Simulation summary

1. CaIrO3 [#182], at p = 6 GPa: r²SCAN+SOC calculated band gap 0.00 eV [measured: CaIrO3 (post-perovskite, Cmcm) at ambient pressure: band gap = 0.34 eV (resistivity)]
2. CuLi2S4Sb [#7], ε_biax = -1% in the (001) plane: TASK calculated band gap 1.59 eV
3. Al2As3Ga2N [#156]: MACE-MPA-0 (machine-learned potential) formation energy -0.40 eV per atom
4. Cu3FS3Te [#160]: PBEsol (remark: without LO-TO splitting) highest zone-center phonon frequency 354 cm⁻¹
5. CoCu [#129], at p = 10 GPa: SCAN+rVV10 net magnetic moment 0.86 μB per atom
6. In4GaSb2As3 [Cm], -0.5% biaxial strain in the (100) plane: MACE-MPA-0 (machine-learned potential) energy relative to the unstrained cell 0.417 meV/atom, mean in-plane stress, positive in tension -0.433 GPa
7. Co3Ni2Pt [#156]: PBEsol density of states within about 0.2 eV of the Fermi level 1.084 states/eV per atom, spin polarisation near the Fermi level -70.49 %, largest spin moment on one atom 1.758 μB
8. Co2S2SeSn [#12]: HSE06 density of states within about 0.4 eV of the Fermi level 0.175 states/eV per atom